According to PBEsol, VWN2 in Amm2 (+3% uniaxial strain along [001]) has a volume per atom of 9 Å³ per atom.

According to PBEsol, a 2D slab of HfVSe2Te2 has an average nearest-neighbor distance of 2.603 Å, a vertical height h between the lowest and highest atoms of 3.421 Å, a unit-cell parameter a of 3.627 Å, a length of lattice vector b of 6.237 Å and a mean distance between the vanadium site and the 6 closest atoms of 2.628 Å.

According to MACE-MPA-0 (machine-learned potential), YLuPBi in #160 has a second-order elastic constant C44 of 55.39 GPa, a Poisson's ratio (Voigt–Reuss–Hill average) of 0.291, a speed of sound (longitudinal, polycrystalline) of 3.692 km s⁻¹, an aggregate shear-wave velocity VS of 2.005 km s⁻¹ and an elastic-constant Debye temperature TD of 225.1 K.

At the PBEsol level, CuPTe2 in #160 (pressurized to 4 GPa) shows a density of electronic states g(E) within roughly 0.2 eV on either side of the Fermi level of 0.562 states/eV per atom and a Fermi velocity averaged over the Fermi surface of 6.618 10⁵ m/s.

According to PBE, La2AuGe3Si3 in #38 (pressurized to 1 GPa) has a density of electronic states g(E) within roughly 0.2 eV on either side of the Fermi level of 0.304 states/eV per atom.

According to AM05, Ni3Au in #221 has a heat of formation of 0.1 eV per atom.

According to MACE-MPA-0 (machine-learned potential), NbO2 in Pbca (+2% biaxial strain in the (001) plane, other dimensions held) has an E_strain of 11.75 meV atom⁻¹ and an average in-plane stress (tensile positive) of 8.042 GPa.

According to PBE0, GeSiO4 in #5 has a theoretical Eg (direct) of 6.693 eV.

According to PET-OMat-S (machine-learned potential), Al3RhN in #221 has a heat of formation of -0.5 eV per atom.

According to PET-OMat-S (machine-learned potential), Ru4GeSi3 in #146 (-1.5% (0001) biaxial strain) has an E_strain of 7.352 meV atom⁻¹ and an average in-plane stress (tensile positive) of -5.908 GPa.

According to PBEsol, GeSi2N4 in #11 (+1.5% (001) biaxial strain) (remark: doubtful) has an E_strain of 6.181 meV atom⁻¹.

At the revPBE level, HfO2 in #137 shows a theoretical Eg (direct) of 4.800 eV. Measurements on HfO2 (phase not stated) find a smallest direct gap of 5.9 eV.

According to PBEsol, a 2D slab of WPt2Se6 (in the unit cell of WPt2S6) has an average nearest-neighbor distance of 2.496 Å, a vertical height h between the lowest and highest atoms of 3.303 Å and a mean distance between the selenium site and the 3 closest atoms of 2.541 Å.

At the PET-OMat-S (machine-learned potential) level, Ga3Al3N5As in #8 (remark: without LO-TO splitting) shows a highest Γ-point phonon frequency of 674 cm-1.

According to r2SCAN, AgCuAl3 in #8 (+0.8% uniaxial strain parallel to [100]) has a unit-cell parameter a of 8.875 Å, a length of lattice vector b of 2.877 Å, a cell length c of 6.898 Å, a volumetric mass density of 5.508 g/cm³, an average nearest-neighbor distance of 2.644 Å and a shortest Cu–neighbor distance in the first coordination shell of 2.601 Å.

According to PBE, 10H-ZnS in P63mc (+1.5% uniaxial strain along [0001]) has a theoretical Eg (direct) of 1.952 eV. As measured, unstrained ZnS (sphalerite, F-43m) has a band gap of 3.7 eV (0 K).

At the LDA level, Fe3Pt2Ni3 in #99 shows a volume per atom of 12 Å³ per atom.

According to PBE, CuO in #131 (+2.4% uniaxial strain parallel to [001]) has a lowest ω_opt(Γ) (< 0 if imaginary) of 172.7 cm-1.

According to rSCAN, CaMnN2 in #194 (+1.5% (11-20) biaxial strain) has a magnetic moment of 0.8 μB/atom.

According to PBEsol, CdZn3F8 in #12 has a volume per atom of 12 Å³ per atom.

According to PBEsol, EuGaAl3 in #119 (+2% biaxial strain parallel to (001), zero out-of-plane strain) has a largest on-site spin moment of 6.551 Bohr magnetons, an E_strain of 5.974 meV atom⁻¹ and an average in-plane stress (tensile positive) of 2.345 GPa.

At the CHGNet 0.3.0 (machine-learned potential) level, PdNi in #166 (+1.5% (0001) biaxial strain) shows a volume per atom of 14 Å³ per atom.

According to PBE, Pb2ZrSnO6 in Pmm2 has a heat of formation of -1.9 eV per atom.

According to PBEsol, HfW3C2 in #194 (+2% (0001) biaxial strain) has a volume per atom of 13 Å³ per atom.

At the PET-MAD-S 1.6 (machine-learned potential) level, SrCo2ZrO6 in #123 shows a volume per atom of 10 Å³ per atom.

At the LDA level, Nb3Mo3Co7 in R3m shows a heat of formation of -0.2 eV per atom.

According to PET-MAD-S 1.6+D3(BJ) (machine-learned potential), Ga3As2P in #156 (in the unit cell of In3As2P) has a second-order elastic constant C44 of 31.25 GPa, a Poisson's ratio (Voigt–Reuss–Hill average) of 0.041, a speed of sound (longitudinal, polycrystalline) of 4.162 km s⁻¹, an aggregate shear-wave velocity VS of 2.879 km s⁻¹ and an elastic-constant Debye temperature TD of 310.5 K.

At the WC level, Pt in Fm-3m shows a volume per atom of 15 Å³ per atom. Measurements on Pt (Fm-3m) find a volume of 15.09 Å³/atom (diffraction).

At the PBE+D3(BJ) level, In3SbTe6 in #160 shows a volumetric mass density of 6.733 g/cm³, an average nearest-neighbor distance of 2.967 Å, a unit-cell parameter a of 4.280 Å, a cell length c of 57.45 Å and a mean distance between the indium site and the 6 closest atoms of 3.016 Å.

At the PBE level, WMoO6 in #38 (under +3.38% shear between [010] and [001]) (remark: doubtful) shows a harmonic average of the effective mass of holes over crystal directions of 1.609 mₑ.

According to r2SCAN, Hf2N2O in #139 (remark: doubtful) has a harmonic average of the effective mass of holes over crystal directions of 0.567 mₑ.

At the rev-vdW-DF2 level, MoVSn2Se8 in #10 shows a unit-cell parameter a of 6.838 Å, a length of lattice vector b of 3.558 Å, a cell length c of 11.48 Å, a volumetric mass density of 6.046 g/cm³, an average nearest-neighbor distance of 2.560 Å and a lattice parameter β (conventional cell) of 92.75 degrees.